First-principles data

compound; symmetry; system; functional; remark; result; measured
Ti5ZnAl4; P4/mmm; -; PET-MAD-S 1.6 (machine-learned potential); -; formation enthalpy -0.42 eV atom⁻¹; -
powellite (calcium molybdate); -; -; QSGW; -; theoretical band gap Eg 6.41 eV; band gap 4.76 eV (single crystal, optical absorption edge)
strontium copper hydride (SrCuH3); Cmc21, no. 36; -; GGA-PBEsol; doubtful; "average ε∞ 6.592; n∞ (orientational average) 2.567"; -
BaBe2Sb2; I4/mmm; -; optB88-vdW; -; cell volume per atom 24.4 A^3/atom; -
BiNbO4; C2/c; +1% biaxial strain in the (001) plane; HSE; -; d_max from Bi to its first coordination shell 2.552 angstrom; -
cadmium mercury zinc telluride (CdHg2ZnTe4); P-4m2, no. 115; ε_biax = +2% in the (110) plane, all other strains zero; B1WC; -; theoretical band gap Eg 0.50 eV; -
Hf-Au compound HfAu; P4/nmm, no. 129; -; v2-sregTM; -; "density of states N(E) averaged over approximately EF ± 0.2 eV 0.483 states/eV per atom; Fermi-surface average of vF 5.063 10⁵ m/s"; -
γ-Si3N4; Fd-3m; +4.5% uniaxial strain along [111]; r²SCAN; without LO-TO splitting; maximum zone-center phonon frequency (no LO-TO splitting) 940 cm-1; unstrained Si3N4 (P63/m): highest zone-centre phonon 1047 cm⁻¹ (Raman)
calcium platinum nickel germanide (Ca2PtNiGe2); P-4m2, no. 115; -; HSE; -; theoretical band gap Eg 0.00 eV; -
nickel orthosilicate spinel; -; under biaxial strain of -1.5% in the (111) plane; PBEsol+SOC; -; theoretical band gap Eg 0.73 eV; -
cesium indium sulfide (CsInS2); R-3m, no. 166; -; PBEsol on HSE06 bands+SOC; -; "μn (directional avg., T = 300 K) 159.8 cm² V⁻¹ s⁻¹; μe in the basal plane at 300 K 172.4 cm² V⁻¹ s⁻¹; electron mobility parallel to c at 300 K 134.4 cm² V⁻¹ s⁻¹"; -
AgSeO3; P21/m, no. 11; ε_biax = +4.5% in the (001) plane, all other strains zero; HSE; -; frequency of the lowest Γ-point optical mode (negative values denote imaginary frequencies) -311.5 cm-1; -
SrCa2SiCl2; Immm; -; r2SCAN+rVV10; doubtful: the gap is so narrow that the bands may be crossed or inverted; theoretical band gap Eg 0.06 eV; -
CaZnSn; P63mc; at 0.5 GPa; HSE; -; density of states N(E) averaged over approximately EF ± 0.2 eV 0.075 states/eV per atom; -
Co-Cu-Al compound Co3CuAl2; P4mm, no. 99; under biaxial strain of +3% in the (001) plane; MACE-MPA-0 (machine-learned potential); -; "energy difference ΔE with respect to the unstrained lattice 7.413 meV per atom; average in-plane stress (σxx + σyy)/2 (tensile > 0) 3.388 GPa"; -
Ba-Pt-Zn-In compound BaPtZnIn; R3m, no. 160; -; HSE; -; "density of states N(E) averaged over approximately EF ± 0.2 eV 0.448 states/eV per atom; Fermi-surface average of vF 5.367 10⁵ m/s; shear modulus (VRH average) 17.07 GPa; VRH Young's modulus 46.19 GPa; C11 99.84 GPa; C12 50.17 GPa"; -
Al5As2P3; R3m, no. 160; -; r²SCAN; -; theoretical band gap Eg 1.64 eV; -
Heusler FeCo2Ge; Fm-3m, no. 225; -; rSCAN; -; theoretical band gap Eg 0.00 eV; -
Pd-Ag-Cu compound Pd3AgCu2; P4/mmm, no. 123; -; r²SCAN; -; intrinsic resistivity at 300 K 3.5 micro-ohm cm; -
cesium beryllium arsenide (Cs4BeAs2); R-3m, no. 166; -; DD-PBE0+SOC; -; theoretical Eg (direct) 2.188 eV; -
strontium oxide (SrO); P63/mmc, no. 194; -; r²SCAN; -; bulk modulus B0 75 GPa; SrO (Fm-3m): bulk modulus 88 GPa (ultrasonic pulse-echo)
TiSSe; P-3m1, no. 164; -; LDA; -; formation enthalpy -1.32 eV atom⁻¹; -
calcium zirconium lead oxide (CaZrPbO5); P-1, no. 2; -; r²SCAN; without LO-TO splitting; maximum zone-center phonon frequency (no LO-TO splitting) 704 cm-1; -
In6P3As2Sb; Pmm2, no. 25; -; EV93; -; theoretical Eg (direct) 0.391 eV; -
MgNi2Sb; Immm; -; r²SCAN; -; cell volume per atom 14.3 A^3/atom; MgNi2Sb (Fm-3m): volume 13.84 Å³/atom (diffraction)
calcium cadmium tungsten oxide (Ca2CdWO6); R3, no. 146; -; r²SCAN; without LO-TO splitting; maximum zone-center phonon frequency (no LO-TO splitting) 806 cm-1; -
nickel monophosphide (NiP); Cmcm, no. 63; -; r²SCAN; -; "crystallographic density Dx 6.135 g/cm³; average nearest-neighbor distance 2.269 angstrom; unit cell dimension a 3.251 angstrom; lattice constant b 9.582 angstrom; lattice parameter c 3.117 angstrom; ⟨d⟩ from the Ni site to its 7 NNs 2.374 angstrom"; -
Ti2PdAu; Fm-3m; on the lattice of Sc2PdAu; TM; -; theoretical band gap Eg 0.00 eV; -
Zn3Y2Mn; P4/mmm; -; GGA-PBEsol; -; total magnetic moment per atom 0.49 Bohr magnetons per atom; -
carbon tetrachloride (CCl4); I-42m, no. 121; -; DD-r2SCANH; -; theoretical band gap Eg 8.73 eV; -
K2H2S; I4/mmm, no. 139; -; HSE; -; "crystallographic density Dx 1.789 g/cm³; average nearest-neighbor distance 2.162 angstrom; unit cell dimension a 5.383 angstrom; lattice parameter c 7.193 angstrom; ⟨d⟩ from the K site to its 18 NNs 3.410 angstrom"; -
Nb-Pt-Ir compound NbPtIr4; F-43m, no. 216; -; AM05; -; cell volume per atom 15.4 A^3/atom; -